DFT results

## tetragonal BeAg2Br4 (I-42m)
GFN1-xTB (tight binding) results
Debye temperature Θ$_{D}$ from the average sound velocity: 107.2 K

## Rb2TeS2 (Cmc21)
LDA results
theoretical minimum direct band gap: 1.030 eV

## monoclinic SrN$_{3}$F (P2$_{1}$/m)
PBEsol results
reciprocal of the direction-averaged inverse hole effective mass: 2.123 m_0
G$_{Hill}$: 20.53 GPa
E$_{VRH}$: 51.28 GPa
Poisson's ratio (Hill): 0.249
speed of sound (longitudinal, polycrystalline): 4.226 km s⁻¹

## C54 TiGe$_{2}$, biaxially strained by -2% in the (100) plane
HSE06 results
theoretical band gap: 0.00 eV
experimental value: unstrained TiGe2 (Fddd): band gap 0 eV (metallic, no gap)

## tetragonal CuZn$_{2}$GaS$_{4}$ (I$\bar{4}$)
HSE06 results
mean atomic volume: 19.4 A^3/atom
experimental value: CuZn2GaS4 (I-42m): volume 19.03 Å³/atom (299 K, diffraction)

## tetragonal ScZrAl (I4mm)
PET-OMat-S (machine-learned potential) results
elastic constant C$_{44}$: 72.66 GPa
Poisson's ratio (Hill): 0.281
speed of sound (longitudinal, polycrystalline): 5.522 km s⁻¹
transverse elastic wave velocity in the polycrystal: 3.046 km s⁻¹
Debye temperature Θ$_{D}$ from the average sound velocity: 366.5 K

## rhombohedral Hg$_{7}$S$_{5}$Se$_{2}$ (R3m)
HISS results
theoretical minimum direct band gap: 0.292 eV

## CaCl2-type GeO$_{2}$, 4.5 GPa
MACE-MPA-0 (machine-learned potential) results
remark: without LO-TO splitting
maximum zone-center phonon frequency (no LO-TO splitting): 799 cm⁻¹
experimental value: GeO2 (rutile, P42/mnm) at ambient pressure: highest zone-centre phonon 870 cm⁻¹ (single crystal, nonpolarized backscattering Raman)

## Ag2B2SeTe3 (C2), -1.5% biaxial strain in the (001) plane
HSE06 results
theoretical minimum direct band gap: 1.675 eV

## rhombohedral Pb$_{3}$Sn$_{2}$SeTe$_{4}$ (R3m)
LDA results
theoretical band gap: 0.17 eV

## rhombohedral AuIn$_{2}$Pd$_{2}$Sb (R$\bar{3}$m)
PBEsol results
softest optical mode frequency at q = 0 (negative if unstable): 40.47 cm⁻¹
ab-plane electron-phonon resistivity at 300 K: 25.30 uOhm cm
ρ$_{c}$ (phonon-limited, 300 K): 66.00 uOhm cm
dimensionless electron–phonon coupling λ$_{el}$-ph: 1.282
electron mean free path at 300 K: 4.278 nm

## Cd2Ge2P3Sb (C2)
SCAN results
theoretical band gap: 0.50 eV